Computed values

Li2CdSiTe4 in I-42m, -2.25% uniaxial strain along [001] by DFT-HSE06 -> atomic volume 30 Å^3/atom
Cd2MgS3 in #156 by DFT-r2SCAN -> atomic volume 24 Å^3/atom
MoCrTa4 in #38 by DFT-r2SCAN -> atomic volume 17 Å^3/atom
Zr3HfSi8 in #2 by DFT-r2SCAN -> atomic volume 17 Å^3/atom
InZr6Si in #187 by DFT-PBEsol -> atomic volume 20 Å^3/atom
tricalcium tungstate (Ca3WO6) in #225 by DFT-PBEsol -> atomic volume 14 Å^3/atom; vs lab value: Ca3WO6 (P21/c): volume 12.91 Å³/atom (diffraction)
HfTiZr4Ga4 in P4/m by HISS -> atomic volume 19 Å^3/atom
AuAgNi6In4 in P3m1 by DFT-r2SCAN -> atomic volume 15 Å^3/atom
YRhH6 in R-3m, -3% uniaxial strain along [0001] by DFT-r2SCAN -> atomic volume 8 Å^3/atom
Cd2Pb2SSe3 in #8, external pressure of 3 GPa by DFT-HSE06 -> atomic volume 24 Å^3/atom
Pt7Al in Fm-3m, at 6 GPa by PET-OMAD-S (machine-learned potential) -> atomic volume 14 Å^3/atom
InFe5 in #123 by DFT-PBEsol -> atomic volume 12 Å^3/atom